Calculated properties

Task: estimate the SevenNet-0 (machine-learned potential) result for CsTlTiF6 [P3m1].
Answer: V/N 18.7 A^3/atom

Q: What does PET-OMat-S (machine-learned potential) give for Zr2CN [P4/mmm]?
A: The V/N is 12.6 A^3/atom.

Q: What does r²SCAN give for calcite-type ScBO3 [R-3c]?
A: The V/N is 10.0 A^3/atom.
As measured, it has a volume of 9.93 Å³/atom (diffraction).

Task: estimate the GGA-PBE result for GaB3As4 [P-43m].
Answer: V/N 16.2 A^3/atom

Q: What does DFT-LDA give for Fe3CoPdNi intermetallic [Amm2]?
A: The V/N is 11.2 A^3/atom.

Q: What does GGA-PBE give for Ti3Zr2N5 [C2/m]?
A: The V/N is 10.8 A^3/atom.

Q: What does GGA-PBE give for β-CsSnI3?
A: The V/N is 48.9 A^3/atom.
In experiments on CsSnI3 (Pnma), the volume is 43.59 Å³/atom (300 K, diffraction).

Q: What does GGA-PBEsol give for YInTeSe [R3m]?
A: The V/N is 29.6 A^3/atom.

Q: What does PET-OMAD-S+D3(BJ) (machine-learned potential) give for the scandium aluminum indium nitride Sc4AlInN6 [C2/m]?
A: The V/N is 10.7 A^3/atom.

Task: estimate the GGA-PBEsol result for ordered NiSb0.5As0.5 [P-6m2].
Answer: V/N 15.4 A^3/atom

Task: estimate the PET-MAD-S 1.6+D3(BJ) (machine-learned potential) result for ordered W0.75Mo0.25S2 [Imm2].
Answer: V/N 17.9 A^3/atom

Task: estimate the GGA-PBEsol result for the barium silver titanium selenide BaAg2TiSe4 [I222].
Answer: V/N 26.0 A^3/atom

Task: estimate the SevenNet-0 (machine-learned potential) result for the lead niobium titanium oxide Pb2NbTiO6 [Pmm2].
Answer: V/N 13.4 A^3/atom

Task: estimate the GGA-PBE result for Nb.
Answer: V/N 18.1 A^3/atom
Experiment gives it a volume of 18.56 Å³/atom (diffraction).

Task: estimate the BLYP result for SnGeSi2O8 [P1].
Answer: V/N 16.1 A^3/atom

Task: estimate the PET-OMAD-S (machine-learned potential) result for Al6P2SbAs3 [Cm].
Answer: V/N 22.9 A^3/atom